DFT results

Measurements on Al0.5In0.5N (alloy, wurtzite, P63mc) find an optical gap of 2.56 eV (film, sputtered on sapphire, degenerate n-type 10^20-10^21 cm-3, Burstein-Moss shifted). A (010) slab of AlInN₂ (Pna2₁) (13.3-Å-thick slab) was studied in HSEsol, where its computed electronic band gap equals 2.47 eV.
A sheet of TiP2O6F2 (P-3) (2 layers) was studied in LDA+U, where its computed electronic band gap equals 3.48 eV.
A (001) slab of Ag₂K₂GeS₄ (Fddd) (15.5-Å-thick slab) was studied in HSE06, where its computed electronic band gap equals 3.08 eV.
Within HSE06, a (100) slab of MgCaSb (I4/mmm) (8.8-Å-thick slab) (remark: doubtful: the gap is so narrow that the bands may be crossed or inverted) is found to have a computed electronic band gap of 0.08 eV.
Within HSE06, a (10-10) slab of Cu₂Nb (P6₃/mmc) (4.2-Å-thick slab) is found to have a computed electronic band gap of 0.00 eV.
When bulk VO2 (monoclinic) is measured, the band gap is 0.7 eV (semiconducting phase below 67 C). A (100) slab of VO₂ (I4/m) (10.0-Å-thick slab) was studied in HSE03 (remark: doubtful), where its computed electronic band gap equals 0.69 eV.
Within r2SCAN, a (110) slab of beta-CuRbC₂ (12.6-Å-thick slab) is found to have a computed electronic band gap of 1.93 eV.
AuAlS2 (P2/c) was studied in HISS, where its computed electronic band gap equals 1.58 eV.
A (100) slab of PdZr₂H₂ (I4/mmm) (9.5-Å-thick slab) was studied in HSE12s+SOC, where its computed electronic band gap equals 0.00 eV.
A (100) slab of In₄SbTe₃ (I4/mmm) (15.3-Å-thick slab) was studied in HSE06, where its computed electronic band gap equals 0.00 eV.
When bulk ScRuSi (Pnma) is measured, the band gap is 0 eV (a metal, no gap). The (10-10) surface of ScRuSi (P-62m) (11.9 Å film) was studied in HSE06, where its computed electronic band gap equals 0.00 eV.
Within HSE03, a (100) slab of Zr₂Mn₂CGe₂ (I4/mmm) (3.8-Å-thick slab) is found to have a computed electronic band gap of 0.00 eV.
Within HSE06, a (010) slab of Tl₂NaKO₂ (Cm) (7.1-Å-thick slab) is found to have a computed electronic band gap of 2.20 eV.
A (100) slab of GaPtNb₆ (I4/mmm) (11.9-Å-thick slab) was studied in HSE06, where its computed electronic band gap equals 0.00 eV.
Ga₂TiZr₂ (P4/mbm) was studied in HISS, where its computed electronic band gap equals 0.00 eV.
Within vdW-DF3-opt2, LiGeBiTe₃ (P3m1) is found to have a computed electronic band gap of 0.91 eV.
ZnPd₇Sb₂As₂ (I4/mmm) was studied in HSE06, where its computed electronic band gap equals 0.00 eV.
Within LDA, the (110) surface of FePdNi4 (C2/m) (9.6 Å film) is found to have a computed electronic band gap of 0.00 eV.
TaWC2 (P-6m2) was studied in r²SCAN+SOC, where its computed electronic band gap equals 0.00 eV.
Within AM05, the (110) surface of HfTa3Si2 (Fmm2) (8.8 Å film) is found to have a computed electronic band gap of 0.00 eV.
CrTa₂Ba₃O₉ (P-3m1) was studied in r2SCAN, where its computed electronic band gap equals 0.00 eV.
Within N12-SX, a (100) slab of In₂ScYN₄ (I-4m2) (4.7-Å-thick slab) is found to have a computed electronic band gap of 1.81 eV.
Within HISS, RuLaBa₂S₃O₃ (Fmm2) is found to have a computed electronic band gap of 1.13 eV.
The (010) surface of K2CdO2 (Pbcn) (9.2 Å film) was studied in HISS, where its computed electronic band gap equals 2.70 eV.
Within HSE12s, a (10-10) slab of GaCoY (P-62m) (6.0-Å-thick slab) is found to have a computed electronic band gap of 0.00 eV.
Within r²SCAN+D3(BJ)-ATM, the (010) surface of Nb2Te3 (P21/m) (8.9 Å film) is found to have a computed electronic band gap of 0.00 eV.
Measurements on bulk TeO2 (α, P41212) find an optical gap of 3.75 eV. Within HISS, the (100) surface of TeO2 (Ima2) (10.4 Å film) (remark: doubtful: the cells may differ in a second way, such as a distortion that only some of them made, so their differences needn't come from the stated change) is found to have a computed electronic band gap of 4.22 eV.
A (010) slab of In₂Te (Cmcm) (12.9-Å-thick slab) was studied in MS0, where its computed electronic band gap equals 0.00 eV.
Hf2ZrC2N (P3m1) was studied in rVV10, where its computed electronic band gap equals 0.00 eV.
Hf5TiN5 (C2/m) was studied in PBEsol, where its computed electronic band gap equals 0.00 eV.
Ru₆ZrHf₅ (Cmmm) was studied in optB88-vdW, where its computed electronic band gap equals 0.00 eV.
Within r2SCAN, the (001) surface of Li4SeO5 (C2/c) (15.5 Å film) is found to have a computed electronic band gap of 3.42 eV.